DFT results

[DFT-r2SCAN] scheelite-type HfGeO4: volume = 10.3 Å³/atom [experimental value: volume = 10.34 Å³/atom (diffraction)]
[DFT-PBE] CuAl2-type FeGe2: magnetic moment = 0.00 μB/atom
[DFT-r2SCAN] intermetallic YOsIr (Imma): volume = 17.9 Å³/atom
[DFT-r2SCAN] ordered Ga0.25Al0.75N (P63mc): density = 4.03 g/cm³, energy above competing phases = 2 meV/atom, cohesive energy = 5.48 eV/atom
[DFT-r2SCAN] Ta2Mo2O11 (tantalum molybdenum oxide) (R-3m): magnetic moment = 0.00 μB/atom
[r²SCAN+rVV10] MoKrI3 (P63/mmc): volume = 38.0 Å³/atom
[DFT-r2SCAN] CaBiO2Br (P21/m): magnetic moment = 0.00 μB/atom
[DFT-r2SCAN] intermetallic Fr3AuSn4 (Pmmn): calculated least direct gap = 1.06 eV
[PBEsol+DMFT at 600 K, paramagnetic] LiNiVO4 (lithium nickel vanadium oxide) (Imma), double counting: following, kelvin: 600: paramagnet's gap by DMFT = 2.7 eV, paramagnet's largest lasting local moment along one axis by DMFT = 1.8 μB, largest instantaneous local moment along one axis by DMFT = 1.88 μB
[DFT-PBE] AlSiN2H (Pca21): magnetic moment = 0.00 μB/atom
[DFT-PBE] Rb2ZnFeO4 (rubidium zinc iron oxide) (I-4): largest atomic moment = 2.69 μB, magnetisation = 0.00 T, lead of parallel spins over the best other order = -25 meV per magnetic atom
[r²SCAN+U] ZnFeTiO4 (Imma): density = 5.05 g/cm³, energy above competing phases = 21 meV/atom
[r²SCAN+rVV10] ZnAl4TcSe8 (zinc aluminum technetium selenide) (P-4): density = 4.38 g/cm³, energy above competing phases = 146 meV/atom, cohesive energy = 3.97 eV/atom
[DFT-r2SCAN] intermetallic LiPdPtZn (F-43m): volume = 13.4 Å³/atom
[DFT-HSE06] NaLaTiO4 (sodium lanthanum titanium oxide) (Ama2): calculated band gap = 5.84 eV
[r²SCANh] RaAlGeH (Pmn21): calculated band gap = 1.42 eV
[DFT-PBE] Li3CrSb2 (lithium chromium antimonide) (I-42d): volume = 22.2 Å³/atom
[DFT-HSE06] LiYSiO4 (Pnma): calculated least direct gap = 6.68 eV, density = 3.72 g/cm³, energy above competing phases = 15 meV/atom
[r²SCAN+U+rVV10] WF3 (tungsten fluoride) (Im-3): density = 6.66 g/cm³
[DFT-r2SCAN] ZrAl3C3 (zirconium aluminum carbide) (R3m): magnetic moment = 0.00 μB/atom
[DFT-r2SCAN] LiCrVF6 (P-31c): volume = 10.6 Å³/atom
[an optimally tuned hybrid (PBE-based)] KMgBe3F9 (P-6c2): calculated excess of the least direct gap over the band gap, by the optimally tuned hybrid = 0.12 eV, tuned share of exact exchange at short range = 49.5 %, spread of the Wannier function that it's tuned on = 0.54 Å²
[DFT-HSE06] TlAlO2 (thallium aluminum oxide) (Fd-3m): calculated band gap = 3.44 eV
[HSE06+D3] Pd2IBr3 (Cc): volume = 26.2 Å³/atom
[r²SCAN+U+rVV10] NaMnF4 (sodium manganese fluoride) (I-42m): formation energy = -2.89 eV/atom
[DFT-r2SCAN] LuSBr (Pmmn): calculated least direct gap = 3.25 eV
[r²SCAN+U] Zn2Fe3O8 (zinc iron oxide) (R-3m): formation energy = -1.35 eV/atom
[r²SCAN+rVV10] Pa(BH4)4 (I-42m) (remark: the magnetic order is undecided): largest atomic moment = 0.82 μB, magnetisation = 0.08 T
[DFT-PBE] MnCl2 (manganese chloride) (P-3m1): largest atomic moment = 4.32 μB, magnetisation = 0.43 T, lead of parallel spins over the best other order = -61 meV per magnetic atom
[DFT-r2SCAN] WMnP2 (P63/mmc): volume = 14.0 Å³/atom
[G₀W₀@r²SCAN] BaSrGaTaO6 (F-43m), start: r²SCAN: least direct gap by G0W0 from r2SCAN = 6.07 eV, excess of the least direct gap over the band gap by G0W0 from r2SCAN = 0.00 eV
[r²SCAN+rVV10] FeAl2S4 (P-3m1): volume = 19.9 Å³/atom